Calculated properties

orthorhombic BiF3 (bismuth(III) fluoride) (Pnma, no. 62), neutral H interstitial defect (H_{i}), 32 atoms/cell / HSE06 hybrid DFT / calculated widest gap near the Fermi level 3.333 eV / calculated gap between filled and empty levels 1.762 eV / net spin moment of the cell 1 μB / largest spin moment on one atom 0.181 μB
cubic Y3AlN (Pm-3m, no. 221), substitutional In impurity at the Al site (In_{Al}), 1 in every 8 substituted / optB88-vdW / density of states within about 0.4 eV of the Fermi level 0.385 states/eV per atom
ε-iron monosilicide (P213, no. 198), substitutional Ni impurity at the Si site (Ni_{Si}), 1 in every 16 substituted / DFT (PBEsol) (remark: doubtful: the moment doesn't fit the electron count, so bands are partly filled on this k-mesh) / net spin moment of the cell 5.575 μB / largest spin moment on one atom 0.846 μB
Pd6AuIn8 (R-3) / rev-vdW-DF2 / calculated band gap 0.00 eV
tetragonal Al2BP2As(100) surface (I-4m2, no. 119), 9.1 Å thick film / optB86b-vdW / work function 5.07 eV
trirutile-type nickel tantalate, substitutional Mn impurity at the Ta site (Mn_{Ta}), 1 in every 8 substituted / r²SCAN-L (remark: doubtful) / net spin moment of the cell 10 μB
Ca2SiO4 (C2/c), (001) surface, 14.9 Å film / DFT (PBEsol) / surface energy 0.72 J/m2
monoclinic Al8PAs5Sb2 (Cm, no. 8), neutral Al-site vacancy (V_{Al}) (site 4 of 8), supercell size: 32 atoms, reference: pure elements / DFT-LDA (remark: doubtful: it includes the strain energy of another functional's geometry) / formation energy 3.39 eV
ordered GeS1.5Se0.5, atomically thin sheet / r²SCAN+rVV10 / electron affinity 5.76 eV
tetragonal MoNi9Al2 (P4/mmm, no. 123), substitutional Fe impurity at the Ni site (Fe_{Ni}) (site 3 of 4), 1 in every 36 substituted / r²SCAN+rVV10 (remark: doubtful: it includes the strain energy of another functional's geometry) / substitution energy 0.60 eV
tetragonal TaAu5(110) surface (P4/mmm, no. 123), 4.1 Å thick film / DFT-LDA / work function 5.02 eV
tetragonal BaPdGeSi2 (I4mm, no. 107) / MACE-MPA-0 (machine-learned potential) / volume 21.0 Å³/atom
hexagonal Ru7B3 (P63mc, no. 186), substitutional P impurity at the B site (P_{B}), 1 in every 12 substituted / HSE06 hybrid DFT (remark: doubtful: it includes the strain energy of another functional's geometry) / substitution energy -0.02 eV
orthorhombic ordered Cd0.4Zn0.6O (Imm2, no. 44), substitutional Ag impurity at the Cd site (Ag_{Cd}), 1 in every 6 substituted / HSE06 hybrid DFT (remark: doubtful: it includes the strain energy of another functional's geometry) / substitution energy 3.22 eV
rhombohedral CdSn3Se4(10-10) surface (R-3m, no. 166), 3.6 Å thick film / WC / ionization potential 4.51 eV
trigonal CaAu2AgZn2(11-20) surface (P-3m1, no. 164), 8.9 Å thick film / HSE06 hybrid DFT / calculated band gap 0.00 eV
orthorhombic NbPtAu (Cmcm, no. 63) / optB88-vdW (remark: doubtful: it includes the strain energy of another functional's geometry) / formation energy -0.42 eV/atom
orthorhombic Cu2GeS3 (copper germanium sulphide) (Cmc21, no. 36), (010)-oriented surface, 9.6 Å thick film / r2SCAN meta-GGA / ionization potential 5.09 eV
rhombohedral WMoS2Te2 (R3m, no. 160), substitutional Bi impurity at the Mo site (Bi_{Mo}), 1 in every 4 substituted / TASK (remark: doubtful: the moment doesn't fit the electron count, so bands are partly filled on this k-mesh) / calculated widest gap near the Fermi level 0.219 eV / calculated gap between filled and empty levels 0.000 eV
orthorhombic copper germanium selenide (Imm2, no. 44) / DFT-LDA / density of states within about 0.4 eV of the Fermi level 0.219 states/eV per atom
hexagonal CaSb(10-10) surface (P63/mmc, no. 194), 12.3 Å thick film / HSEsol+SOC (remark: doubtful: the cells may differ in a second way, such as a distortion that only some of them made, so their differences needn't come from the stated change) / surface energy 0.52 J/m2
monoclinic LaSc2Rh9 (C2/m, no. 12), substitutional Ni impurity at the Rh site (Ni_{Rh}) (12-fold site), 1 in every 27 substituted / DFT (PBEsol) / lattice constant a 8.940 Å / lattice constant b 5.159 Å / lattice constant c 8.971 Å / mean distance from the doped site to its 12 nearest neighbours 2.781 Å / change in volume per atom -0.531 %
tetragonal ordered In0.75Ga0.25P(100) surface (I-42m, no. 121), 11.5 Å thick film / HSE06 hybrid DFT / calculated smallest direct gap 1.905 eV [experiment: In0.75Ga0.25P (P63mc): band gap = 1.6 eV (nanostructure, 10 K, photoluminescence assigned to band-to-band emission)]
tetragonal NaAgGa2Se4 (I-4, no. 82) / HSE06 hybrid DFT / calculated band gap 2.07 eV